| crystal | space group | system | experiment | functional | calculated band gap [eV] |
|---|---|---|---|---|---|
| 3C-SiC | F-43m | +1.5% uniaxial strain along [111] | unstrained SiC (3C, F-43m): band gap = 2.39 eV (298 K) | hybrid DFT (HSE06) | 2.20 |
| rock-salt rubidium hydride | Fm3̄m | - | optical gap = 4.91 eV (at an unstated temperature, by optical transmission) | HSE06@PBE | 3.88 |